Within r2SCAN+rVV10, marcasite-type OsP2 is found to have a theoretical bandgap energy of 0.91 eV. When it is measured, the band gap is 1.13 eV (powder, 298 K, diffuse reflectance).